Relaxed structures from a DFT study of interstitial Cu in MoO3 (Pnma)

They can include metastable forms and reference structures, such as a clean host or a free molecule. Learned potentials proposed many of the starting structures, and made any amorphous part.

A periodic cell (CuMo32O96, charge +1), relaxed in r2SCAN+rVV10 with forces of up to 0.18 eV/Å left:
129
Lattice="0 7.3568 -7.8071 0 -7.3568 -7.8071 -13.7642 0 0" pbc="T T T"
Mo -5.377 0.902 -13.971
O -3.724 0.919 -13.789
O -5.915 -0.926 -13.673
O -1.265 -0.921 -13.741
O -7.709 0.92 -13.655
O -12.637 0.91 -13.581
O -9.944 -0.891 -13.508
Mo -8.287 -0.923 -13.356
Mo -1.493 -0.921 -12.015
Mo -1.502 2.759 -12.004
O -3.149 -0.92 -11.858
O -5.602 -2.742 -11.794
O -5.621 0.919 -11.79
O -3.156 2.758 -11.811
O -0.958 -2.759 -11.708
O -12.886 -0.919 -11.682
O -0.953 0.917 -11.703
O -12.911 2.759 -11.704
O -8.048 -0.911 -11.634
O -10.724 0.961 -11.596
O -8.11 2.761 -11.61
O -10.704 -2.774 -11.546
Mo -12.363 -2.764 -11.397
Mo -12.376 0.924 -11.38
Mo -5.364 -2.739 -10.072
Mo -5.394 0.926 -10.064
Mo -5.393 4.591 -10.063
O -3.708 -2.74 -9.908
O -3.739 0.929 -9.899
O -3.738 4.586 -9.897
O -5.895 -4.598 -9.79
O -1.302 -4.596 -9.837
O -7.713 -2.75 -9.784
O -5.917 -0.912 -9.753
O -1.287 -0.909 -9.832
O -5.95 2.758 -9.761
O -1.248 2.761 -9.826
O -12.609 -2.799 -9.669
O -12.564 0.925 -9.654
O -7.769 0.924 -9.748
O -12.566 4.593 -9.654
O -7.769 4.592 -9.743
O -9.857 -4.598 -9.577
O -9.937 -0.927 -9.638
O -9.958 2.757 -9.584
Mo -8.148 -4.599 -9.5
Mo -8.282 -0.916 -9.459
Mo -8.301 2.757 -9.421
Mo -1.527 -4.597 -8.116
Mo -1.523 -0.894 -8.11
Mo -1.502 2.76 -8.105
Mo -1.522 6.412 -8.11
O -3.159 2.759 -7.962
O -5.591 -6.433 -7.89
O -3.186 -4.597 -7.937
O -5.59 -2.765 -7.89
O -3.179 -0.896 -7.941
O -5.632 0.932 -7.885
O -5.633 4.584 -7.886
O -3.178 6.41 -7.942
O -0.989 -6.453 -7.813
O -7.897 -4.599 -7.78
O -0.989 -2.742 -7.808
O -12.934 -0.906 -7.812
O -0.96 0.928 -7.797
O -12.862 2.759 -7.783
O -0.96 4.589 -7.793
O -12.933 6.425 -7.811
O -10.763 -6.486 -7.685
O -13.07 -4.596 -7.746
Cu -10.565 -4.593 -7.734
O -10.764 -2.701 -7.69
O -8.072 -0.94 -7.73
O -8.071 2.755 -7.699
O -8.071 6.461 -7.73
O -10.691 0.894 -7.644
O -10.691 4.623 -7.645
Mo -12.487 -6.469 -7.492
Mo -12.487 -2.723 -7.491
Mo -12.347 0.928 -7.485
Mo -12.347 4.591 -7.485
Mo -5.377 -2.742 -6.164
Mo -5.39 0.93 -6.163
Mo -5.391 4.587 -6.163
O -3.723 -2.76 -5.982
O -3.734 0.941 -6.008
O -3.734 4.575 -6.009
O -9.82 -4.593 -5.868
O -1.318 -4.601 -5.923
O -7.706 -2.76 -5.852
O -5.914 -0.915 -5.865
O -1.265 -0.913 -5.934
O -7.776 0.915 -5.852
O -1.262 2.755 -5.936
O -7.776 4.599 -5.857
O -5.938 -4.598 -5.846
O -12.632 -2.744 -5.773
O -12.58 0.902 -5.763
O -5.94 2.759 -5.841
O -12.58 4.617 -5.763
O -9.943 -0.951 -5.698
O -9.965 2.758 -5.705
Mo -8.307 2.757 -5.558
Mo -8.149 -4.598 -5.522
Mo -8.286 -0.92 -5.548
Mo -1.493 -0.917 -4.208
Mo -1.493 2.758 -4.212
O -3.149 -0.92 -4.05
O -3.15 2.757 -4.051
O -5.62 -2.761 -3.981
O -5.602 0.902 -3.987
O -0.952 -2.756 -3.901
O -12.886 -0.918 -3.874
O -0.957 0.92 -3.896
O -12.894 2.759 -3.918
O -10.723 -2.797 -3.786
O -8.048 -0.933 -3.826
O -8.058 2.76 -3.831
O -10.704 0.936 -3.738
Mo -12.376 -2.763 -3.573
Mo -12.363 0.925 -3.588
Mo -5.364 0.9 -2.265
O -3.709 0.9 -2.101
O -1.286 -0.937 -2.025
O -7.712 0.91 -1.98
O -5.917 -0.927 -1.946
O -12.606 0.964 -1.861
O -9.937 -0.911 -1.829
Mo -8.283 -0.925 -1.651

A periodic cell (CuMo32O96, charge +3), relaxed in r2SCAN+rVV10 with forces of up to 0.20 eV/Å left:
129
Lattice="0 7.3568 -7.8071 0 -7.3568 -7.8071 -13.7642 0 0" pbc="T T T"
O -3.951 1.057 -13.848
O -1.143 -0.883 -13.74
O -7.843 0.906 -13.659
O -6.056 -0.957 -13.589
O -12.452 0.938 -13.588
Mo -5.711 0.904 -13.616
O -10.097 -0.939 -13.525
Mo -8.448 -0.967 -13.363
Mo -1.394 -0.901 -12.023
Mo -1.378 2.768 -12.022
O -3.061 -0.866 -11.877
O -3.048 2.727 -11.921
O -5.702 -2.813 -11.781
O -5.689 0.934 -11.788
O -0.886 -2.749 -11.724
O -12.81 -0.911 -11.712
O -0.854 0.93 -11.692
O -12.798 2.773 -11.689
O -10.62 -2.748 -11.572
O -8.198 -0.927 -11.641
O -10.617 0.916 -11.555
O -8.176 2.748 -11.648
Mo -12.277 -2.745 -11.397
Mo -12.275 0.927 -11.387
Mo -5.497 -2.796 -10.059
Mo -5.472 4.585 -10.066
O -3.85 -2.888 -9.858
Mo -5.442 0.903 -9.889
O -3.792 0.917 -9.903
O -3.823 4.639 -9.884
O -1.108 -4.574 -9.844
O -7.892 -2.742 -9.76
O -5.959 -0.913 -9.81
O -1.179 -0.921 -9.836
O -7.824 0.913 -9.783
O -5.967 2.725 -9.761
O -1.213 2.788 -9.842
O -7.853 4.574 -9.766
O -6.132 -4.608 -9.72
O -12.485 -2.735 -9.667
O -12.505 0.924 -9.665
O -12.498 4.625 -9.667
O -10.085 -4.599 -9.638
O -10.078 -0.874 -9.585
O -10.059 2.738 -9.607
Mo -8.436 -4.557 -9.453
Mo -8.427 -0.899 -9.454
Mo -8.408 2.733 -9.458
Mo -1.134 -4.547 -8.132
Mo -1.417 -0.877 -8.119
Mo -1.439 2.777 -8.123
Mo -1.274 6.456 -8.121
O -3.08 -0.914 -7.977
O -3.101 2.755 -7.962
Cu -3.933 -6.2 -7.866
O -5.762 -2.74 -7.893
O -5.678 0.881 -7.921
O -5.728 4.617 -7.893
O -2.957 6.686 -7.912
O -5.734 -6.585 -7.764
O -0.727 -6.416 -7.828
O -2.841 -4.742 -7.836
O -12.773 -4.57 -7.811
O -0.835 -2.735 -7.805
O -12.794 -0.893 -7.798
O -0.906 0.938 -7.824
O -12.836 2.775 -7.827
O -0.913 4.622 -7.807
O -12.793 6.432 -7.793
O -10.565 -6.445 -7.673
O -8.222 -4.601 -7.727
O -10.555 -2.712 -7.656
O -8.148 -0.896 -7.734
O -8.149 2.729 -7.736
O -8.173 6.418 -7.728
O -10.612 0.964 -7.648
O -10.592 4.559 -7.645
Mo -12.224 -6.445 -7.495
Mo -12.213 -2.696 -7.498
Mo -12.27 0.949 -7.5
Mo -12.25 4.576 -7.496
Mo -5.515 -2.751 -6.168
Mo -5.474 0.908 -6.161
Mo -5.485 4.58 -6.168
O -3.862 -2.811 -6.03
O -1.218 -0.913 -5.958
O -3.828 0.902 -5.979
O -1.204 2.773 -5.97
O -3.833 4.635 -6.02
O -6.11 -4.592 -5.886
O -1.063 -4.587 -5.917
O -7.896 -2.743 -5.853
O -5.982 2.731 -5.88
O -7.874 4.573 -5.856
O -12.464 -2.739 -5.784
O -5.997 -0.909 -5.827
O -7.805 0.915 -5.848
O -12.517 0.953 -5.782
O -12.502 4.589 -5.779
O -10.102 -4.591 -5.7
O -10.063 -0.871 -5.709
O -10.056 2.727 -5.693
Mo -8.45 -4.566 -5.559
Mo -8.415 -0.903 -5.545
Mo -8.406 2.738 -5.547
Mo -1.39 -0.905 -4.229
Mo -1.381 2.767 -4.246
O -5.701 -2.801 -3.98
O -3.045 -0.865 -3.994
O -5.648 0.942 -3.979
O -3.036 2.722 -4.022
O -0.877 -2.737 -3.904
O -12.818 -0.908 -3.914
O -0.853 0.933 -3.918
O -12.819 2.773 -3.891
O -10.617 -2.74 -3.751
O -8.177 -0.905 -3.815
O -10.619 0.92 -3.775
O -8.157 2.732 -3.819
Mo -12.275 -2.746 -3.584
Mo -12.276 0.927 -3.596
Mo -5.744 0.911 -2.283
O -6.049 -0.923 -2.001
O -1.129 -0.901 -2.028
O -12.47 0.923 -1.868
O -7.808 0.907 -1.927
O -4.015 1.084 -1.867
O -10.073 -0.944 -1.794
Mo -8.424 -0.975 -1.645

A periodic cell (CuMo32O96, charge -1), relaxed in r2SCAN+rVV10 with forces of up to 0.14 eV/Å left:
129
Lattice="0 7.3568 -7.8071 0 -7.3568 -7.8071 -13.7642 0 0" pbc="T T T"
O -6.055 -0.928 -13.77
O -1.195 -0.919 -13.732
O -7.855 0.908 -13.673
O -3.823 0.889 -13.71
O -10.036 -0.931 -13.558
O -12.492 0.913 -13.593
Mo -5.487 0.882 -13.532
Mo -8.373 -0.934 -13.398
Mo -1.422 -0.924 -12.002
Mo -1.413 2.752 -12.001
O -3.07 2.741 -11.857
O -5.684 -2.694 -11.818
O -3.074 -0.933 -11.827
O -0.877 -2.763 -11.712
O -12.816 -0.926 -11.719
O -8.143 -0.938 -11.673
O -5.668 0.833 -11.738
O -0.881 0.91 -11.696
O -8.178 2.744 -11.664
O -12.819 2.751 -11.709
O -10.629 -2.769 -11.599
O -10.632 0.918 -11.579
Mo -12.282 -2.765 -11.418
Mo -12.286 0.911 -11.41
Mo -5.5 -2.744 -10.051
O -6.072 -4.589 -9.893
O -3.834 -2.779 -9.883
Mo -5.44 4.576 -9.945
O -3.777 4.583 -9.879
O -1.138 -4.597 -9.842
O -7.856 -2.764 -9.784
O -1.191 -0.933 -9.826
O -7.847 0.905 -9.774
O -3.781 0.897 -9.813
O -6.01 2.736 -9.825
O -1.205 2.755 -9.829
O -7.855 4.583 -9.787
O -10.025 -4.602 -9.651
O -12.496 -2.761 -9.689
O -10.032 -0.922 -9.67
O -6.042 -0.945 -9.732
O -12.518 0.91 -9.683
Mo -5.438 0.909 -9.671
O -12.519 4.595 -9.685
O -10.029 2.747 -9.64
Mo -8.361 -4.614 -9.491
Mo -8.371 -0.928 -9.485
Mo -8.365 2.748 -9.494
Mo -1.257 -4.6 -8.114
Mo -1.418 -0.925 -8.096
Mo -1.436 2.755 -8.101
Mo -1.418 6.431 -8.099
O -5.66 -6.341 -7.922
O -2.937 -4.584 -7.885
O -3.07 -0.976 -7.922
O -3.089 2.757 -7.931
O -5.668 4.569 -7.919
O -3.071 6.464 -7.937
O -0.828 -6.454 -7.8
O -12.801 -4.604 -7.812
O -8.132 -4.612 -7.766
Cu -4.749 -4.622 -7.842
O -5.661 -2.886 -7.815
O -0.817 -2.749 -7.796
O -12.799 -0.917 -7.81
O -8.171 -0.929 -7.758
O -5.652 0.936 -7.838
O -0.902 0.914 -7.802
O -8.127 2.747 -7.77
O -12.831 2.752 -7.822
O -0.897 4.594 -7.8
O -12.805 6.422 -7.81
O -8.168 6.431 -7.773
O -10.612 -6.457 -7.693
O -10.609 -2.755 -7.687
O -10.628 0.928 -7.678
O -10.63 4.579 -7.681
Mo -12.265 -6.463 -7.511
Mo -12.262 -2.746 -7.509
Mo -12.282 0.922 -7.512
Mo -12.284 4.582 -7.513
Mo -5.457 4.587 -6.121
O -3.797 4.6 -5.986
O -1.14 -4.606 -5.912
O -7.873 -2.764 -5.872
Mo -5.46 -2.726 -5.935
O -3.791 -2.721 -5.87
O -6.031 -0.919 -5.918
O -1.19 -0.926 -5.924
O -7.857 0.916 -5.877
Mo -5.428 0.926 -5.854
O -3.767 0.92 -5.923
O -6.014 2.774 -5.885
O -1.198 2.752 -5.937
O -7.855 4.591 -5.902
O -10.033 -4.61 -5.775
O -6.051 -4.616 -5.794
O -12.492 -2.764 -5.785
O -12.519 0.922 -5.787
O -10.032 2.751 -5.776
O -12.519 4.585 -5.787
O -10.041 -0.913 -5.74
Mo -8.372 -4.603 -5.585
Mo -8.378 -0.92 -5.588
Mo -8.371 2.752 -5.597
Mo -1.417 -0.924 -4.194
Mo -1.412 2.756 -4.209
O -5.701 -2.737 -3.965
O -3.068 -0.918 -4.018
O -5.68 0.89 -3.973
O -3.063 2.765 -4.017
O -0.882 -2.762 -3.893
O -12.815 -0.926 -3.911
O -8.145 -0.928 -3.864
O -0.88 0.919 -3.9
O -12.818 2.753 -3.911
O -8.172 2.763 -3.872
O -10.634 -2.776 -3.773
O -10.631 0.92 -3.785
Mo -12.288 -2.767 -3.604
Mo -12.284 0.913 -3.61
O -3.781 0.898 -2.092
O -6.025 -0.937 -1.983
O -1.183 -0.923 -2.02
O -7.873 0.905 -1.988
Mo -5.451 0.876 -2.042
O -10.036 -0.942 -1.866
O -12.503 0.911 -1.881
Mo -8.375 -0.934 -1.691

A periodic cell (CuMo32O96, atomic moments summing to 0.9 μB), relaxed in r2SCAN+rVV10 with forces of up to 0.22 eV/Å left:
129
Lattice="0 7.3568 -7.8071 0 -7.3568 -7.8071 -13.7642 0 0" pbc="T T T"
Mo -5.45 0.904 -13.777
O -6.015 -0.94 -13.738
O -1.198 -0.917 -13.739
O -3.784 0.898 -13.704
O -12.507 0.917 -13.585
O -7.859 0.913 -13.65
O -10.03 -0.934 -13.529
Mo -8.371 -0.926 -13.372
Mo -1.421 -0.921 -12.012
Mo -1.419 2.759 -12.008
O -3.076 2.757 -11.852
O -5.694 -2.73 -11.817
O -3.076 -0.939 -11.842
O -5.694 0.847 -11.768
O -0.884 -2.762 -11.714
O -12.824 -0.922 -11.713
O -0.891 0.915 -11.702
O -12.826 2.757 -11.707
O -10.636 -2.766 -11.58
O -8.136 -0.94 -11.646
O -10.639 0.92 -11.569
O -8.176 2.76 -11.634
Mo -12.291 -2.761 -11.408
Mo -12.295 0.917 -11.403
Mo -5.496 -2.709 -10.078
Mo -5.431 0.928 -9.98
Mo -5.431 4.59 -9.977
O -3.831 -2.733 -9.909
O -3.771 0.916 -9.9
O -5.988 2.758 -9.853
O -3.771 4.602 -9.898
O -6.009 -4.597 -9.818
O -1.148 -4.596 -9.84
O -7.826 -2.762 -9.763
O -6.019 -0.925 -9.751
O -1.196 -0.93 -9.831
O -7.847 0.917 -9.769
O -1.198 2.76 -9.837
O -7.847 4.598 -9.765
O -12.509 -2.76 -9.68
O -12.524 0.916 -9.678
O -12.524 4.599 -9.678
O -10.022 -4.598 -9.621
O -10.03 -0.923 -9.64
O -10.035 2.758 -9.612
Mo -8.364 -4.599 -9.464
Mo -8.373 -0.915 -9.469
Mo -8.376 2.757 -9.474
Mo -1.294 -4.597 -8.117
Mo -1.423 -0.918 -8.106
Mo -1.433 2.76 -8.113
Mo -1.423 6.435 -8.106
Cu -4.818 -4.588 -8.014
O -3.09 2.76 -7.956
O -2.982 -4.598 -7.918
O -3.079 -0.95 -7.94
O -5.669 0.949 -7.923
O -5.669 4.571 -7.923
O -3.079 6.466 -7.941
O -0.848 -6.445 -7.804
O -5.67 -6.341 -7.806
O -12.825 -4.599 -7.806
O -5.675 -2.846 -7.805
O -0.849 -2.751 -7.8
O -12.813 -0.915 -7.806
O -0.902 0.919 -7.809
O -12.836 2.757 -7.813
O -8.122 2.757 -7.752
O -0.901 4.599 -7.805
O -12.812 6.429 -7.806
O -10.623 -6.442 -7.672
O -8.124 -4.6 -7.739
O -10.623 -2.755 -7.672
O -8.156 -0.921 -7.744
O -10.635 0.93 -7.669
O -10.634 4.585 -7.669
O -8.155 6.442 -7.744
Mo -12.278 -6.454 -7.501
Mo -12.278 -2.745 -7.501
Mo -12.29 0.925 -7.504
Mo -12.29 4.588 -7.504
Mo -5.457 0.925 -6.155
Mo -5.457 4.593 -6.154
Mo -5.45 -2.741 -5.966
O -3.8 0.92 -6.001
O -3.8 4.599 -6.002
O -1.169 -4.601 -5.921
O -3.784 -2.735 -5.897
O -6.016 -0.897 -5.93
O -1.197 -0.919 -5.932
O -7.831 0.923 -5.875
O -6.004 2.759 -5.89
O -1.211 2.756 -5.943
O -7.831 4.593 -5.879
O -12.507 -2.758 -5.778
O -7.86 -2.754 -5.846
O -12.522 0.925 -5.78
O -12.522 4.59 -5.779
O -10.031 -4.599 -5.743
O -6.03 -4.597 -5.747
O -10.03 -0.907 -5.722
O -10.015 2.758 -5.736
Mo -8.374 -4.599 -5.556
Mo -8.372 -0.916 -5.565
Mo -8.357 2.758 -5.568
Mo -1.421 -0.916 -4.205
Mo -1.415 2.758 -4.217
O -5.694 -2.686 -3.96
O -3.076 -0.898 -4.034
O -5.695 0.894 -4.011
O -3.069 2.757 -4.02
O -0.891 -2.754 -3.899
O -12.824 -0.92 -3.905
O -0.883 0.923 -3.903
O -12.827 2.757 -3.906
O -10.639 -2.76 -3.762
O -8.137 -0.903 -3.839
O -10.635 0.925 -3.773
O -8.137 2.76 -3.84
Mo -12.295 -2.76 -3.596
Mo -12.291 0.918 -3.6
Mo -5.496 0.872 -2.273
O -3.831 0.897 -2.104
O -1.195 -0.916 -2.024
O -7.826 0.921 -1.96
O -6.018 -0.912 -1.944
O -12.508 0.919 -1.873
O -10.03 -0.918 -1.832
Mo -8.372 -0.926 -1.661

A periodic cell (CuMo32O96, charge +2, atomic moments summing to 1 μB), relaxed in r2SCAN+rVV10 with forces of up to 0.23 eV/Å left:
129
Lattice="0 7.3568 -7.8071 0 -7.3568 -7.8071 -13.7642 0 0" pbc="T T T"
Mo -5.371 0.891 -13.974
O -1.271 -0.913 -13.751
O -3.719 0.921 -13.801
O -5.913 -0.926 -13.668
O -12.634 0.92 -13.581
O -7.699 0.933 -13.643
O -9.941 -0.855 -13.536
Mo -8.289 -0.919 -13.358
Mo -1.49 -0.918 -12.024
Mo -1.49 2.759 -12.014
O -3.146 -0.913 -11.856
O -5.592 -2.743 -11.792
O -5.616 0.932 -11.789
O -3.146 2.758 -11.838
O -0.958 -2.755 -11.72
O -12.886 -0.911 -11.705
O -0.949 0.919 -11.706
O -12.908 2.759 -11.695
O -8.068 -0.904 -11.634
O -10.72 0.958 -11.59
O -8.093 2.761 -11.57
O -10.706 -2.768 -11.541
Mo -12.369 -2.76 -11.401
Mo -12.373 0.923 -11.376
Mo -5.348 -2.734 -10.07
Mo -5.38 0.931 -10.062
Mo -5.38 4.588 -10.062
O -3.695 -2.749 -9.909
O -3.727 0.943 -9.904
O -3.727 4.574 -9.902
O -5.911 -4.598 -9.793
O -1.296 -4.596 -9.836
O -7.715 -2.748 -9.803
O -5.906 -0.909 -9.757
O -1.279 -0.913 -9.832
O -5.955 2.759 -9.751
O -1.253 2.761 -9.831
O -12.637 -2.762 -9.686
O -7.775 0.928 -9.731
O -12.562 4.603 -9.65
O -7.774 4.59 -9.727
O -9.875 -4.595 -9.641
Mo -8.133 -4.597 -9.629
O -9.938 -0.939 -9.607
O -12.562 0.914 -9.649
O -9.943 2.758 -9.57
Mo -8.283 -0.911 -9.453
Mo -8.291 2.758 -9.393
Mo -1.524 -4.597 -8.118
Mo -1.527 -0.887 -8.114
Mo -1.503 2.76 -8.112
Mo -1.526 6.405 -8.114
O -3.183 -0.898 -7.957
O -3.16 2.759 -7.964
O -3.182 6.413 -7.957
O -5.595 -6.431 -7.892
O -3.181 -4.597 -7.946
O -5.594 -2.766 -7.892
O -5.627 0.932 -7.881
O -5.628 4.585 -7.882
O -0.967 -6.448 -7.813
O -12.992 -4.597 -7.796
O -7.978 -4.597 -7.839
O -0.968 -2.747 -7.809
O -12.91 -0.913 -7.803
O -0.961 0.925 -7.803
O -12.864 2.759 -7.794
O -0.96 4.593 -7.8
O -12.908 6.431 -7.803
O -10.824 -6.338 -7.72
Cu -10.011 -4.592 -7.7
O -10.826 -2.85 -7.718
O -8.051 -0.958 -7.728
O -8.063 2.756 -7.666
O -8.05 6.48 -7.728
O -10.681 0.911 -7.639
O -10.681 4.608 -7.639
Mo -12.525 -6.465 -7.49
Mo -12.527 -2.73 -7.489
Mo -12.34 0.933 -7.491
Mo -12.34 4.584 -7.491
Mo -5.37 -2.73 -6.167
Mo -5.373 0.935 -6.16
Mo -5.373 4.584 -6.16
O -3.718 -2.761 -5.994
O -3.718 0.939 -6.015
O -3.718 4.578 -6.016
O -5.965 -4.598 -5.856
O -1.285 -4.601 -5.936
O -5.912 -0.913 -5.861
O -1.271 -0.922 -5.944
O -1.258 2.756 -5.945
O -7.793 4.598 -5.852
O -9.793 -4.597 -5.823
O -12.635 -2.758 -5.772
O -7.698 -2.772 -5.839
O -12.58 0.912 -5.772
O -7.792 0.918 -5.848
O -5.933 2.76 -5.838
O -12.58 4.607 -5.773
O -9.941 -0.982 -5.726
O -9.97 2.759 -5.697
Mo -8.316 2.759 -5.592
Mo -8.085 -4.598 -5.462
Mo -8.288 -0.921 -5.549
Mo -1.49 -0.919 -4.217
Mo -1.486 2.759 -4.222
O -3.143 2.758 -4.056
O -5.615 -2.772 -3.981
O -3.146 -0.925 -4.049
O -5.593 0.903 -3.986
O -0.949 -2.757 -3.902
O -12.886 -0.927 -3.898
O -0.957 0.916 -3.909
O -12.898 2.759 -3.912
O -10.72 -2.795 -3.783
O -8.067 -0.938 -3.826
O -8.041 2.761 -3.834
O -10.706 0.931 -3.733
Mo -12.373 -2.761 -3.57
Mo -12.369 0.92 -3.594
Mo -5.349 0.897 -2.264
O -3.696 0.91 -2.103
O -5.906 -0.929 -1.95
O -1.279 -0.932 -2.025
O -7.716 0.91 -1.998
O -12.637 0.925 -1.878
O -9.938 -0.9 -1.8
Mo -8.283 -0.928 -1.646

A periodic cell (CuMo32O96, atomic moments summing to 0.9 μB), relaxed in r2SCAN+rVV10 with forces of up to 0.20 eV/Å left:
129
Lattice="0 7.3568 -7.8071 0 -7.3568 -7.8071 -13.7642 0 0" pbc="T T T"
O -6.036 -0.926 -13.777
O -1.199 -0.92 -13.732
O -7.841 0.91 -13.672
O -3.831 0.896 -13.696
O -10.04 -0.927 -13.556
O -12.492 0.912 -13.591
Mo -5.487 0.882 -13.475
Mo -8.381 -0.932 -13.402
Mo -1.418 -0.925 -12.004
Mo -1.413 2.751 -12.001
O -3.072 2.738 -11.852
O -5.696 -2.682 -11.85
O -3.073 -0.934 -11.825
O -0.875 -2.764 -11.711
O -12.818 -0.927 -11.717
O -8.142 -0.936 -11.676
O -5.669 0.827 -11.717
O -0.881 0.909 -11.695
O -8.169 2.745 -11.669
O -12.821 2.75 -11.708
O -10.628 -2.767 -11.595
O -10.632 0.916 -11.579
Mo -12.283 -2.765 -11.414
Mo -12.288 0.911 -11.407
Mo -5.511 -2.741 -10.113
Mo -5.448 4.571 -10.024
O -6.041 -4.584 -9.888
O -3.851 -2.78 -9.907
O -3.789 4.581 -9.908
O -1.134 -4.599 -9.838
O -7.839 -2.763 -9.792
O -1.193 -0.935 -9.823
O -7.839 0.906 -9.77
O -3.79 0.895 -9.78
O -5.996 2.732 -9.828
O -1.205 2.753 -9.828
O -7.848 4.583 -9.796
O -12.494 -2.762 -9.686
O -10.037 -0.923 -9.663
O -6.025 -0.94 -9.729
O -12.515 0.91 -9.682
O -12.516 4.593 -9.683
O -10.026 -4.601 -9.645
Mo -5.442 0.907 -9.598
O -10.036 2.746 -9.638
Mo -8.367 -4.613 -9.497
Mo -8.379 -0.927 -9.489
Mo -8.377 2.749 -9.497
Mo -1.259 -4.601 -8.114
Mo -1.414 -0.926 -8.097
Mo -1.431 2.754 -8.103
Mo -1.415 6.429 -8.1
O -5.669 -6.35 -7.917
Cu -4.763 -4.628 -7.868
O -2.942 -4.577 -7.893
O -3.069 -0.973 -7.92
O -3.086 2.758 -7.93
O -5.684 4.56 -7.94
O -3.071 6.458 -7.939
O -0.834 -6.452 -7.8
O -12.807 -4.605 -7.809
O -8.123 -4.61 -7.771
O -5.672 -2.877 -7.832
O -0.82 -2.752 -7.796
O -12.803 -0.919 -7.808
O -8.166 -0.93 -7.76
O -5.66 0.941 -7.814
O -0.899 0.913 -7.802
O -8.128 2.749 -7.773
O -12.832 2.752 -7.819
O -0.895 4.593 -7.8
O -12.805 6.422 -7.808
O -8.165 6.432 -7.777
O -10.611 -6.452 -7.688
O -10.609 -2.756 -7.683
O -10.628 0.925 -7.676
O -10.629 4.578 -7.68
Mo -12.265 -6.463 -7.508
Mo -12.264 -2.747 -7.506
Mo -12.284 0.921 -7.508
Mo -12.284 4.582 -7.51
Mo -5.464 4.592 -6.186
Mo -5.464 -2.722 -6.015
O -3.808 4.607 -6.017
O -1.15 -4.607 -5.912
O -7.856 -2.763 -5.88
O -3.8 -2.72 -5.895
O -6.011 -0.912 -5.916
O -1.192 -0.928 -5.923
O -7.848 0.918 -5.872
O -3.776 0.924 -5.891
O -5.999 2.779 -5.872
O -1.199 2.752 -5.937
O -7.847 4.593 -5.91
O -10.035 -4.609 -5.768
O -6.019 -4.618 -5.804
O -12.493 -2.764 -5.783
O -12.517 0.921 -5.784
Mo -5.431 0.934 -5.771
O -10.038 2.754 -5.767
O -12.515 4.584 -5.785
O -10.044 -0.916 -5.736
Mo -8.378 -4.601 -5.59
Mo -8.385 -0.919 -5.592
Mo -8.38 2.756 -5.599
Mo -1.414 -0.925 -4.195
Mo -1.405 2.756 -4.21
O -5.716 -2.742 -3.986
O -3.068 -0.922 -4.016
O -5.692 0.89 -3.952
O -3.059 2.767 -4.013
O -0.883 -2.764 -3.892
O -12.818 -0.927 -3.909
O -8.139 -0.929 -3.868
O -0.88 0.917 -3.899
O -12.82 2.752 -3.908
O -8.166 2.767 -3.873
O -10.633 -2.774 -3.773
O -10.631 0.919 -3.783
Mo -12.289 -2.768 -3.601
Mo -12.285 0.912 -3.606
O -3.783 0.889 -2.077
O -6.005 -0.95 -1.974
O -1.184 -0.923 -2.018
O -7.857 0.905 -1.986
Mo -5.446 0.869 -1.975
O -10.042 -0.939 -1.861
O -12.502 0.911 -1.878
Mo -8.384 -0.934 -1.696
